- orthorhombic cobalt ditelluride, (010) surface plane, 15.7 Å film: PBE (remark: doubtful) largest on-site spin moment 0.002 Bohr magnetons
- GaAlSb2 (P3m1), neutral Sb vacancy (next to 1 Al and 3 Ga), 36-atom cell: HSE06 largest on-site spin moment 0.104 Bohr magnetons
- K2MnS2 (Ibam): PBEsol largest on-site spin moment 4.058 Bohr magnetons; vs measured: ordered moment = 2.279 μB (orthorhombic K2MnS2 type, single crystal, for Mn, 4 K, single-crystal neutron diffraction)
- Sr2FeO3Cl (P4/nmm), (100) surface, 9.7 Å film: r2SCAN (remark: not the ground state; doubtful: differences from other cells or methods may come from unequal k-meshes, smearings or other settings) largest on-site spin moment 3.572 Bohr magnetons
- V2Te3 (R-3): HSE06 largest on-site spin moment 2.418 Bohr magnetons
- potassium arsenide (P6_3/mmc), Si dopant on an As site, 1 in 6: HSE06 largest on-site spin moment 0.177 Bohr magnetons
- BiI3-type ferric chloride: HSE06 (remark: not the ground state) largest on-site spin moment 4.119 Bohr magnetons; vs measured: ordered moment = 4.3 μB (for Fe, 4.2 K)
- ordered Mg0.5Cd0.5Cr2Se4 (F-43m): r²SCAN0 largest on-site spin moment 3.238 Bohr magnetons
- BC31, atomically thin sheet: PBE (remark: doubtful) largest on-site spin moment 0.025 Bohr magnetons
- VSn4S5Se5 (Cm): vdW-DF-cx largest on-site spin moment 1.126 Bohr magnetons
- Na2ReI4Br2, sheet: PBE largest on-site spin moment 2.316 Bohr magnetons
- Ba2CoO4 (Pnma): PBE+U (remark: not the ground state) largest on-site spin moment 3.156 Bohr magnetons; vs measured: Ba2CoO4 (P21/c): ordered moment = 2.69 μB (for Co, at 5 K, by neutron diffraction, on a single crystal)
- VNiSi (F-43m): PBE largest on-site spin moment 0.866 Bohr magnetons
- Na2ZnHfO4 (C2/m), La dopant on a Hf site, 25% La: r²SCAN+rVV10 largest on-site spin moment 0.147 Bohr magnetons
- NiAs-type CrTe (P63/mmc), (11-20) surface, 4.0 Å film: PBEsol largest on-site spin moment 3.572 Bohr magnetons
- MnMoO4 (P2/c): r2SCAN (remark: not the ground state) largest on-site spin moment 2.451 Bohr magnetons
- chromium tribromide, atomically thin sheet: PBEsol largest on-site spin moment 2.894 Bohr magnetons
- copper aluminate (Fd-3m): r2SCAN largest on-site spin moment 0.667 Bohr magnetons
- ordered PbBiFeZr0.5Ti0.5O6 (C2): PBEsol (remark: not the ground state) largest on-site spin moment 3.883 Bohr magnetons
- Li2Cr3TeO8 (R-3m): PBEsol largest on-site spin moment 2.671 Bohr magnetons
- manganese sulfide (R-3m): PBEsol+U largest on-site spin moment 4.427 Bohr magnetons; vs measured: MnS (α, Fm-3m): ordered moment = 5 μB (for Mn, low temperature, neutron diffraction)
- rutile-type vanadium(II) fluoride, (001) surface plane, 4.9 Å film: PBEsol largest on-site spin moment 2.184 Bohr magnetons
- YSc2Al2N5 (C2/m), neutral Sc vacancy, 30-atom cell: PBE largest on-site spin moment 0.100 Bohr magnetons
- Zr3GeO8 (I-42m), Nb dopant on a Zr site (4-fold site), 1 in 6: PBE (remark: doubtful) largest on-site spin moment 0.680 Bohr magnetons
- ScAl2Ga3As6 (P31m), Ti substituting for Al, 1 in 6: r2SCAN largest on-site spin moment 0.593 Bohr magnetons
- vanadium(III) oxychloride (Pmmn), atomically thin sheet, 1 layer: r²SCAN+rVV10 largest on-site spin moment 1.870 Bohr magnetons
- tetragonal spinel zinc orthotitanate, neutral Zn antisite on the Ti site, 28-atom cell: PBEsol+U largest on-site spin moment 0.000 Bohr magnetons
- pyrophanite (manganese titanate): PBEsol largest on-site spin moment 4.228 Bohr magnetons; vs measured: ordered moment = 4.529 μB (for Mn, 5 K, neutron powder diffraction)
- Li2CdMn3O8 (R-3m): PBE largest on-site spin moment 2.473 Bohr magnetons
- Cr2AsPS8, atomically thin sheet: HSE06 largest on-site spin moment 3.016 Bohr magnetons
- KCrAs2S7 (C2): PBEsol largest on-site spin moment 2.679 Bohr magnetons
- HfTi2VO8 (Pm): PBEsol largest on-site spin moment 0.665 Bohr magnetons